Simulation summary

Calculations on CsK2Ba6Pt5Zn4GaC12 [P-6m2] with r2SCAN+rVV10 yield a volume of 22 Å³ per atom.

With r2SCAN, we obtain for Ra3Hf8N12 [P-3m1] a volume of 15 Å³ per atom.

With r2SCAN, we obtain for Cr4FeO8Zn [F-43m] a volume of 10 Å³ per atom.

With r2SCAN, we obtain for La16CuIr7O48 [P-1] a volume of 15 Å³ per atom.

With r2SCAN, we obtain for Ge3TaTi4 [I4/mcm] a volume of 16 Å³ per atom.

With r2SCAN, we obtain for AgInS4Zn2 [I-42m] a volume of 22 Å³ per atom.

Calculations on B2Dy3Ni7 [P63/mmc] with r2SCAN yield a volume of 13 Å³ per atom. In experiments on B2Dy3Ni7 (P63/mmc), the volume is 13.33 Å³/atom (diffraction).

With r2SCAN, we obtain for Al2CaSTe3 [R3m] a volume of 31 Å³ per atom.

With r2SCAN, we obtain for C2WZr [P63/mmc] a volume of 11 Å³ per atom.

With r2SCAN, we obtain for Re3SiTa2 [P63/mmc] a volume of 16 Å³ per atom.

Calculations on BrI4NaSn2 [Cmcm] with r2SCAN yield a volume of 43 Å³ per atom.

With r2SCAN, we obtain for PaPt [Pm-3m] a volume of 21 Å³ per atom.